Ba2O in P4/nmm, No. 129
functional: PET-MAD-S 1.6 (machine-learned potential)
volume: 41.5 Å³ per atom

Cu2ZnI4 in I-42m, No. 121
functional: HSE06
density: 5.103 g/cm³
mean distance to the nearest neighbour: 2.640 Å
lattice constant a: 6.164 Å
lattice constant c: 11.99 Å
mean distance from the Zn site to its 4 nearest neighbours: 2.639 Å

GaAl2N2Sb in I-4m2, No. 119
functional: LDA
energy of formation: -0.51 eV per atom

MgTl2SeSTe2 in P1
functional: MACE-MPA-0 (machine-learned potential)
lowest optical phonon at the zone centre (negative if imaginary): 32.97 cm⁻¹

SnInAsSe in P3m1, No. 156
functional: TASK
mean electron mass: 0.13 electron masses

wurtzite BeO in P63mc, No. 186
functional: WC
calculated smallest direct gap: 7.499 eV
observed: band gap = 10.59 eV (ground-state structure, not zinc-blende; at Γ)

ordered SnSe0.5S0.5 in Pm, No. 6
functional: r2SCAN+rVV10
density: 5.650 g/cm³
mean distance to the nearest neighbour: 2.673 Å
mean distance from S to its 3 nearest neighbours: 2.664 Å
mean distance from Se to its 3 nearest neighbours: 2.793 Å

SrMg2Zr2O7 in Imm2, No. 44
functional: PBEsol+U
mean electron mass: 0.53 electron masses

Mg2Cd4SeTe5 in P3m1, No. 156
functional: SCAN
remark: doubtful: it includes the strain energy of another functional's geometry
energy of formation: -0.69 eV per atom

ZnMoO4 in P2/c, No. 13, -1.5% uniaxial strain along [001]
functional: HSE06
calculated band gap: 3.76 eV
observed: ZnMoO4 (P2/c): optical gap = 3.17 eV (at an unstated temperature, by optical absorption, on a powder of microcrystals)

Mo2IrRh in I4/mmm, No. 139
functional: PBEsol
volume: 14.4 Å³ per atom

Sc2SnTe in R3m
functional: r²SCAN
resistivity times mean free path, ρλ (in the basal plane): 57.37 10⁻¹⁶ Ω m²
resistivity times mean free path, ρλ (along c): 51.68 10⁻¹⁶ Ω m²

CsOsF6 in R-3m, +3.6% shear strain between [1-100] and [11-20]
functional: r2SCAN+D3(BJ)
largest spin moment on one atom: 1.669 μB
energy relative to the unstrained cell: 0.836 meV/atom
shear stress: 0.413 GPa

Ga6AlP5As2 in R3m, No. 160
functional: PET-OMat-S (machine-learned potential)
shear modulus (Hill average): 45.83 GPa
Young's modulus (Hill average): 113.3 GPa
elastic constant C11: 140.1 GPa
elastic constant C12: 41.51 GPa
elastic constant C13: 32.42 GPa
elastic constant C33: 150.7 GPa

SnS in P3m1
functional: LDA
remark: doubtful: it relaxed to a cell whose proportions differ from the given one's by over 8%
volume: 24.2 Å³ per atom
observed: SnS (Pnma): volume = 24.31 Å³/atom (diffraction)

BeCuGaSe3 in Cm, No. 8
functional: PBE0
calculated smallest direct gap: 2.474 eV